Ti3Pt3Ge2Si (I-4m2) by DFT (PBEsol) => softest optical mode frequency at q = 0 (negative if unstable) 91.47 1/cm
HfTa2NbC4 (Pmm2) by PBEsol+DMFT => largest screened d-shell local moment in the paramagnetic phase 0.075 Bohr magnetons, maximum instantaneous local moment of a d shell 1.655 Bohr magnetons, m*/m_band 1.020
ZnGa2SeSTe2 (P1), -2% biaxial strain in the (100) plane by r2SCAN meta-GGA => ΔE vs. the undeformed cell 5.351 meV per atom, average in-plane normal stress (+ tensile, − compressive) -1.636 GPa
CsCuTe (P-6m2) by TASK => calculated Eg (direct) 1.702 eV
InSbTe2 (Cm) by PET-OMAD-S (machine-learned potential) => max. Γ phonon freq. (computed cell) 142.0 1/cm
Mg4LaCd (P4/mmm) by AM05 => softest optical mode frequency at q = 0 (negative if unstable) 63.77 1/cm
antiperovskite Mn4N (Pm-3m), [001] axis strained uniaxially by +1% by HSE06 hybrid DFT => atomic volume 13.6 A^3/atom; vs experimental value: unstrained Mn4N (Pm-3m): volume 11.57 Å³/atom (diffraction)
Cs2GeCl6 (Fm-3m) by r2SCAN meta-GGA => atomic volume 30.7 A^3/atom; vs experimental value: volume 29.56 Å³/atom (diffraction)
In2Si4O11 (P-1) by TASK => calculated bandgap 4.00 eV
Ti2V2CN3 (Cmmm) by DFT (PBEsol) => ΔHf -1.37 eV per atom
SrAg5 (F-43m) by PET-OMat-S (machine-learned potential) => softest optical mode frequency at q = 0 (negative if unstable) 44.41 1/cm
In4Al2NSbAs4 (Pm), +1% uniaxial strain along [100] by PET-MAD-S 1.6 (machine-learned potential) => atomic volume 25.0 A^3/atom